Computed values

Crystal & Symmetry & Theory & Result & measured \\
\hline
iron tin fluoride (FeSn$_2$F$_6$) & P$\bar{1}$, No. 2 & r²SCAN+U+rVV10 & pressure derivative of the band gap -57.8 meV/GPa; calculated volume deformation potential of the band gap a$_V$ 1.48 eV; calculated change in the smallest direct energy gap per unit volumetric strain 1.40 eV; d ln M/d ln V 0.00; bulk modulus under hydrostatic loading 25.7 GPa & - \\
barium yttrium indium selenide (Ba$_2$YInSe$_5$) & Cmc2$_1$, No. 36 & r²SCAN+rVV10 & pressure derivative of the band gap -17.0 meV/GPa; calculated volume deformation potential of the band gap a$_V$ 0.67 eV; calculated change in the smallest direct energy gap per unit volumetric strain 0.67 eV; bulk modulus under hydrostatic loading 39.6 GPa & - \\
zinc chromium fluoride (Zn$_2$CrF$_6$) & P2$_1$/c, No. 14 & r²SCAN+U & pressure derivative of the band gap -25.8 meV/GPa; calculated volume deformation potential of the band gap a$_V$ 1.36 eV; calculated change in the smallest direct energy gap per unit volumetric strain 1.38 eV; d ln M/d ln V 0.03; bulk modulus under hydrostatic loading 52.7 GPa & - \\
CuOSY & P4/nmm, No. 129 & r2SCAN & pressure derivative of the band gap 52.2 meV/GPa; calculated volume deformation potential of the band gap a$_V$ -5.09 eV; calculated change in the smallest direct energy gap per unit volumetric strain -5.09 eV; bulk modulus under hydrostatic loading 97.5 GPa & - \\
NbBr4 & C2/m & r²SCAN+rVV10 & pressure derivative of the band gap -44.6 meV/GPa; calculated volume deformation potential of the band gap a$_V$ 0.74 eV; calculated change in the smallest direct energy gap per unit volumetric strain 0.57 eV; bulk modulus under hydrostatic loading 16.6 GPa & - \\
Li3ScRh2O6 & C2/m & r2SCAN & pressure derivative of the band gap 18.3 meV/GPa; calculated volume deformation potential of the band gap a$_V$ -2.24 eV; calculated change in the smallest direct energy gap per unit volumetric strain -1.79 eV; bulk modulus under hydrostatic loading 122 GPa & - \\
AlBa$_2$FO$_3$ & P4/nmm, No. 129 & r2SCAN & pressure derivative of the band gap -12.6 meV/GPa; calculated volume deformation potential of the band gap a$_V$ 1.19 eV; calculated change in the smallest direct energy gap per unit volumetric strain 1.78 eV; bulk modulus under hydrostatic loading 94.7 GPa & - \\
Ba3Al2Se6 & C2/c & r²SCAN+rVV10 & pressure derivative of the band gap -79.8 meV/GPa; calculated volume deformation potential of the band gap a$_V$ 2.66 eV; calculated change in the smallest direct energy gap per unit volumetric strain 2.54 eV; bulk modulus under hydrostatic loading 33.4 GPa & - \\
Y4MgV3O12 & P-1 & r²SCAN+U & pressure derivative of the band gap -15.8 meV/GPa; calculated volume deformation potential of the band gap a$_V$ 2.92 eV; calculated change in the smallest direct energy gap per unit volumetric strain 3.13 eV; d ln M/d ln V 0.30; bulk modulus under hydrostatic loading 185 GPa & - \\
C$_8$H$_8$N$_2$S & P$\bar{1}$, No. 2 & r²SCAN+rVV10 & pressure derivative of the band gap -184 meV/GPa; calculated volume deformation potential of the band gap a$_V$ 1.99 eV; calculated change in the smallest direct energy gap per unit volumetric strain 1.73 eV; bulk modulus under hydrostatic loading 10.8 GPa & - \\
In$_{11}$O$_{24}$Sb$_3$ & P1, No. 1 & r2SCAN & pressure derivative of the band gap 35.9 meV/GPa; calculated volume deformation potential of the band gap a$_V$ -6.26 eV; calculated change in the smallest direct energy gap per unit volumetric strain -5.75 eV; bulk modulus under hydrostatic loading 174 GPa & - \\
TeO$_2$ (tellurium(IV) oxide) & Pmc2$_1$, No. 26 & r²SCAN+rVV10 & pressure derivative of the band gap -69.2 meV/GPa; calculated volume deformation potential of the band gap a$_V$ 2.34 eV; calculated change in the smallest direct energy gap per unit volumetric strain 1.92 eV; bulk modulus under hydrostatic loading 33.8 GPa & TeO2 (P43212): bulk modulus 48.7 GPa (single crystal, resonant ultrasound down to 10 K) \\
monoclinic sodium hexafluorovanadate(III) & - & r²SCAN+U & pressure derivative of the band gap -5.0 meV/GPa; calculated volume deformation potential of the band gap a$_V$ 0.26 eV; calculated change in the smallest direct energy gap per unit volumetric strain 0.26 eV; d ln M/d ln V 0.01; bulk modulus under hydrostatic loading 52.4 GPa & - \\
Mg-Sn-Bi compound Mg$_7$Sn$_2$Bi$_2$ & Cmmm, No. 65 & r2SCAN & pressure derivative of the band gap -53.3 meV/GPa; calculated volume deformation potential of the band gap a$_V$ 1.79 eV; calculated change in the smallest direct energy gap per unit volumetric strain 0.81 eV; bulk modulus under hydrostatic loading 33.6 GPa & - \\
S$_6$Si$_2$Sn & C2/c, No. 15 & r2SCAN & pressure derivative of the band gap 14.5 meV/GPa; calculated volume deformation potential of the band gap a$_V$ -0.37 eV; bulk modulus under hydrostatic loading 25.4 GPa & - \\
Bi$_3$SbSe$_6$ & P2$_1$/m, No. 11 & r²SCAN+rVV10 & pressure derivative of the band gap 34.1 meV/GPa; calculated volume deformation potential of the band gap a$_V$ -1.02 eV; calculated change in the smallest direct energy gap per unit volumetric strain -0.34 eV; bulk modulus under hydrostatic loading 30.0 GPa & - \\
P2Se3 & P21/c & r²SCAN+rVV10 & pressure derivative of the band gap -201 meV/GPa; calculated volume deformation potential of the band gap a$_V$ 2.85 eV; calculated change in the smallest direct energy gap per unit volumetric strain 1.28 eV; bulk modulus under hydrostatic loading 14.2 GPa & - \\
GdLu3S6 & P21/m & r2SCAN & pressure derivative of the band gap -39.1 meV/GPa; calculated volume deformation potential of the band gap a$_V$ 3.11 eV; calculated change in the smallest direct energy gap per unit volumetric strain 3.09 eV; d ln M/d ln V 0.01; bulk modulus under hydrostatic loading 79.4 GPa & - \\
Ag2MgGeO4 & I-4 & r2SCAN & pressure derivative of the band gap -1.0 meV/GPa; calculated volume deformation potential of the band gap a$_V$ 0.11 eV; calculated change in the smallest direct energy gap per unit volumetric strain 0.24 eV; bulk modulus under hydrostatic loading 103 GPa & - \\
C$_3$H$_9$Cl$_3$GaOP & Cc, No. 9 & r²SCAN+rVV10 & pressure derivative of the band gap 49.1 meV/GPa; calculated volume deformation potential of the band gap a$_V$ -0.49 eV; calculated change in the smallest direct energy gap per unit volumetric strain 0.12 eV; bulk modulus under hydrostatic loading 9.9 GPa & - \\
Ga$_2$GeTe & I$\bar{4}$2d, No. 122 & r²SCAN+rVV10 & pressure derivative of the band gap 120 meV/GPa; calculated volume deformation potential of the band gap a$_V$ -6.67 eV; calculated change in the smallest direct energy gap per unit volumetric strain -6.67 eV; bulk modulus under hydrostatic loading 55.6 GPa & - \\
ThFeAsN & P4/nmm & r2SCAN & pressure derivative of the band gap -30.3 meV/GPa; calculated volume deformation potential of the band gap a$_V$ 2.57 eV; calculated change in the smallest direct energy gap per unit volumetric strain 2.30 eV; d ln M/d ln V 0.56; bulk modulus under hydrostatic loading 85.0 GPa & - \\
F$_6$Ge$_2$Mn & P2$_1$/c, No. 14 & r²SCAN+U & pressure derivative of the band gap -50.1 meV/GPa; calculated volume deformation potential of the band gap a$_V$ 0.49 eV; calculated change in the smallest direct energy gap per unit volumetric strain 0.47 eV; d ln M/d ln V 0.00; bulk modulus under hydrostatic loading 9.7 GPa & - \\
ordered Sr$_{0.8}$Ca$_{0.2}$Te & I4/mmm, No. 139 & r²SCAN+rVV10 & pressure derivative of the band gap -69.8 meV/GPa; calculated volume deformation potential of the band gap a$_V$ 2.61 eV; calculated change in the smallest direct energy gap per unit volumetric strain 2.53 eV; bulk modulus under hydrostatic loading 37.4 GPa & - \\